DFT results

According to DFT (r2SCAN), AgKRbSeCl (space group P4/nmm) has a high-frequency dielectric constant ε$_{∞}$ (r2SCAN) of 3.90.
At the DFT-PBEsol level, B$_{2}$Po$_{2}$O$_{7}$ (space group C2/m) shows a density ρ of 7.37 g/cc and an energy above the convex hull of competing phases of 143 meV per atom.
At the DFT (r2SCAN) level, Mn$_{4}$GeP (space group Pnma) shows a largest local moment of 3.79 μB, a magnetization of 0.23 T, a spin polarization ratio at the Fermi energy (absolute value) of 29 % and a magnetic energy difference ΔE = E$_{other}$ − E$_{FM}$ (lowest-energy other order) of -21 meV per magnetic atom.
According to DFT (r2SCAN), schiavinatoite (NbBO$_{4}$) has an enthalpy of formation of -2.80 eV per atom.
At the DFT (r2SCAN) level, CsZn₄B₃O₉ (space group P2/c) shows a high-frequency dielectric constant ε$_{∞}$ (r2SCAN) of 2.87.
According to r2SCAN+rVV10, Sn2GeN4 (space group Fd-3m) has an enthalpy of formation of 0.01 eV per atom.
According to r2SCAN+rVV10, YGaSe$_{2}$ (yttrium gallium selenide) (space group R-3m) has a B$_{0}$ of 43 GPa.
According to DFT (r2SCAN), the (001) surface of Zr2Ge3 (space group Pmmn) has an electron work function of 5.22 eV.
According to DFT (r2SCAN), the (001) surface of Fe3Te4 (space group I-42m) has a surface formation energy of 0.10 J/m^2.
According to DFT (r2SCAN), the Sc$_{3}$GeN$_{2}$(20-21) surface (space group P6$_{3}$/mmc) has a surface formation energy of 1.53 J/m^2.
At the hybrid DFT (HSE06) level, AlSi4C4N (space group R3m) shows a theoretical band gap E$_{g}$ of 2.73 eV.
At the DFT (r2SCAN) level, CsPt$_{4}$CdB$_{2}$ (cesium platinum cadmium boride) (space group I-42m) shows an enthalpy of formation of -0.31 eV per atom.
According to DFT (r2SCAN), V$_{3}$B$_{4}$ (vanadium boride) (space group Immm) has a B$_{0}$ of 293 GPa.
According to DFT (r2SCAN), HfBeSi (hafnium beryllium silicide) (space group P6$_{3}$/mmc) has an enthalpy of formation of -0.68 eV per atom.
When GaAlO3 (alloy, R-3c) is measured, the band gap is 6.45 eV (film, XPS energy-loss onset). According to hybrid DFT (HSE06), GaAlO$_{3}$ (gallium aluminum oxide) (space group R3c) has a theoretical band gap E$_{g}$ of 5.88 eV.
According to hybrid DFT (HSE06), Ir6In3SbS4 (space group P2/m) has a theoretical minimum vertical gap between the valence and conduction bands of 0.72 eV, a bandgap calculated with spin–orbit coupling (SOC) of 0.30 eV and a density ρ of 11.61 g/cc.